Calculations on tetragonal ZnFe₂LiAs₂ in P4mm (-1% uniaxial strain along [001]) with PBE yield a lowest zone-centre optic mode frequency (negative when imaginary) of 117.0 cm^-1.
Calculations on tetragonal ZrCrCN in P4/mmm with LAK (remark: doubtful: it includes the strain energy of another functional's geometry) yield a ΔHf of -0.7 eV/atom.
Calculations on rhombohedral PdCaBr₆ in R3̄ with HSE06 yield a calculated Eg^dir of 1.671 eV.
With r2SCAN, we obtain for Sr2TiN2I2 in I4/mmm (at 10 GPa) a me* of 0.56 m_e.
With PBE0@PBE, we obtain for rhombohedral Ru₄Ge₃Si in R3 (remark: doubtful: the step to a band edge, which was taken from another method's bands, may not hold here) a calculated band gap Eg of 0.8 eV.
Calculations on barium monoferrite (Fe₂BaS₄) (+2% uniaxial strain along [100]) with r2SCAN yield a largest atomic spin magnetic moment of 3.248 Bohr magnetons, a strain energy per atom of 0.755 meV per atom and a uniaxial stress (tension positive) of 0.563 GPa.
With LDA (VWN), we obtain for monoclinic GaI in C2/m a calculated Eg^dir of 1.170 eV.
With r²SCAN+rVV10, we obtain for hexagonal SnPbSSe in P6̄m2 (at 0.5 GPa) a volumetric strain of -3.435 %.
Calculations on trigonal Mo₄SSe₅Te₂ in P3m1 (+1.6% biaxial strain in the (0001) plane, other dimensions held) with PBE+D3(BJ) yield a strain energy per atom of 6.325 meV per atom and an average in-plane stress (tensile positive) of 3.232 GPa.
With PBE, we obtain for tetragonal SnPbSeTe in P4/mmm (+3% biaxial strain in the (001) plane) a strain along the (001) plane normal of -0.451 %.
Calculations on trigonal AuInSb₂ in P3m1 with PET-OMat-S (machine-learned potential) yield a modulus of rigidity (Hill average) of 6.68 GPa, a VRH Young's modulus of 19.05 GPa, an elastic modulus C11 of 50.18 GPa, an elastic modulus C12 of 39.73 GPa, an elastic modulus C13 of 35.12 GPa and an elastic modulus C33 of 69.88 GPa.
Calculations on tetragonal AlNaSi in P4/nmm (-0.75% uniaxial strain along [001]) with PET-MAD-S 1.6 (machine-learned potential) yield a lowest zone-centre optic mode frequency (negative when imaginary) of 129.9 cm^-1.
Calculations on cubic Hf₂SiN₄ in Fd3̄m with PBEsol (remark: without LO-TO splitting) yield a highest Γ-point phonon frequency of 778 cm^-1.
Calculations on hexagonal SnSSe in P6₃mc with PBE+D3(BJ) yield a cell volume per atom of 23 Å³/atom.
Calculations on monoclinic GaAlIn₂Se₆ in Cm with PBE yield a cell volume per atom of 25 Å³/atom.
With PBEsol, we obtain for trigonal CrMo₂TaN₄ in P3m1 (at 6 GPa) (remark: doubtful) a unit-cell edge length a of 2.823 Å, a c of 10.96 Å, a density of 10.56 g/cm³, an average nearest-neighbor distance ⟨dNN⟩ of 2.112 Å, a minimum first-shell coordination distance d_min of Mo of 2.120 Å and a maximum distance from Mo to its first-shell neighbors of 2.193 Å.
Calculations on In2GaAlN4 in Cm (+2.25% uniaxial strain along [100]) with BLYP yield a hole eff. mass (directional harmonic avg.) of 0.299 m_e.
Calculations on rhombohedral SnGeSi₆ in R3m (at 3 GPa) with PBE yield a cell volume per atom of 22 Å³/atom.
With PW91, we obtain for tetragonal NaP in P4/mmm (remark: doubtful) a mean Fermi velocity ⟨vF⟩ of 11.48 10⁵ m/s.
Calculations on HfZrW3Ti3Si8 in Pmm2 (+1.2% biaxial strain in the (001) plane) with PBE yield a unit-cell edge length a of 3.174 Å, a lattice parameter b of 8.172 Å, a c of 9.796 Å, a density of 7.774 g/cm³, an average nearest-neighbor distance ⟨dNN⟩ of 2.642 Å and a minimum first-shell coordination distance d_min of Zr of 2.752 Å.
Calculations on tetragonal Ni₂CoFe₂ in I4mm with PET-OMat-S (machine-learned potential) (remark: without LO-TO splitting) yield a highest Γ-point phonon frequency of 245 cm^-1.
With PBE+D3(BJ), we obtain for trigonal TiAsCl in P3m1 (-1% biaxial strain in the (0001) plane) (remark: without LO-TO splitting) a highest Γ-point phonon frequency of 322 cm^-1.
Experimentally, GaAs (F-43m) has a volume of 22.59 Å³/atom (diffraction). Calculations on wurtzite GaAs in P63mc with bond-order (force field) yield a cell volume per atom of 23 Å³/atom.
With PET-OMAD-S (machine-learned potential), we obtain for cubic Na₃SbSe₃ in P2₁3 a ΔHf of -0.8 eV/atom.
With r2SCAN, we obtain for Cd10SSe9 in Cm (+3% shear strain between [010] and [100]) a calculated band gap Eg of 1.0 eV.
Calculations on monoclinic In₂Sc₅N₇ in C2/m with PBEsol yield a density of 5.650 g/cm³, an average nearest-neighbor distance ⟨dNN⟩ of 2.222 Å, a unit-cell edge length a of 10.58 Å, a lattice parameter b of 3.213 Å, a c of 9.605 Å and a β angle of the conventional unit cell of 95.97 °.
With PBEsol, we obtain for a freestanding sheet of W₂Se₃O a hole eff. mass (directional harmonic avg.) of 3.542 m_e.
Calculations on orthorhombic Fe₆ZrSi₆ in Cmmm (+1.5% uniaxial strain along [1-100]) with PET-OMat-S (machine-learned potential) yield a strain energy per atom of 1.559 meV per atom and a uniaxial stress (tension positive) of 2.659 GPa.
Calculations on ZrPtSi in F-43m (-1.5% biaxial strain in the (001) plane) with HSE03 yield a calculated Eg^dir of 2.244 eV.
With PBEsol, we obtain for zinc-blende WC (remark: without LO-TO splitting) a highest Γ-point phonon frequency of 630 cm^-1.
Calculations on tetragonal TiHfO₄ in I4̄m2 (+1.5% biaxial strain in the (001) plane) with PET-MAD-S 1.6 (machine-learned potential) (remark: without LO-TO splitting) yield a highest Γ-point phonon frequency of 640 cm^-1.
With LDA, we obtain for trigonal GaInAsBi in P3m1 (on the lattice of GaInAsSb) a lowest zone-centre optic mode frequency (negative when imaginary) of 26.36 cm^-1.